Simulation summary

We ran HSE on Li2CdGeO4 (Pmn2_1, No. 31) and found that its theoretical band gap is 4.22 eV.

We ran HSE on Sr4HfO6 (R-3c, No. 167) and found that its theoretical band gap is 5.37 eV.

When LaVO4 (lanthanum orthovanadate) (I4_1/a, No. 88) is calculated with DD-RSH-CAM with spin-orbit coupling, the theoretical band gap is 6.02 eV. In the lab, LaVO4 (monoclinic monazite, P21/c) shows a band gap of 3.5 eV (powder).

When BaCu2Te2 (Pnma, No. 62) is calculated with HSE, the theoretical band gap is 1.28 eV.

We ran an optimally tuned hybrid with spin-orbit coupling on ZnGaAsS (R3m, No. 160) and found that its theoretical band gap is 2.03 eV.

We ran HSE on AgAl5S8 (F-43m, No. 216) and found that its theoretical band gap is 2.41 eV.

When In2TeS2 (I4_1md, No. 109) is calculated with r²SCAN+rVV10, the theoretical band gap is 2.01 eV.

When Sb4O5Br2 (P21/c) is calculated with DD-r²SCANH with spin-orbit coupling, the theoretical band gap is 3.62 eV. In experiments on it, the band gap is 3.4 eV (powder, UV-vis absorption edge).